Simulation summary

[DFT-PBE] YHfCoNi in #26, under uniaxial strain of +0.8% in the [100] direction: cell parameter a = 4.258 Å, b = 5.125 Å, length of lattice vector c = 6.540 Å, mass per unit volume = 8.959 g/cm3, avg. NN distance rNN = 2.619 Å, minimum distance from Ni to its nearest neighbors = 2.579 Å
[DFT (r2SCAN)] CdSc2Te4 in #82: cell parameter a = 6.405 Å, length of lattice vector c = 12.77 Å, mass per unit volume = 4.520 g/cm3, avg. NN distance rNN = 2.807 Å, minimum distance from Cd to its nearest neighbors = 2.856 Å, longest Cd–X distance (X = first-shell neighbor) = 2.856 Å
[DFT-PBEsol] marcasite-type RuSb2 in #58: cell parameter a = 5.956 Å, b = 6.660 Å, length of lattice vector c = 3.176 Å, mass per unit volume = 9.084 g/cm3, avg. NN distance rNN = 2.615 Å, minimum distance from Ru to its nearest neighbors = 2.615 Å [experiment: a = 5.951, b = 6.674, c = 3.179 Å (diffraction, on the paper's own axes), density 9.063 g/cm³ (loellingite, 298 K)]
[DFT-PBE] In4GaAlP6 in #6: cell parameter a = 7.113 Å, b = 4.101 Å, length of lattice vector c = 10.05 Å, mass per unit volume = 4.199 g/cm3, avg. NN distance rNN = 2.467 Å, cell angle beta (conventional cell) = 90.14 °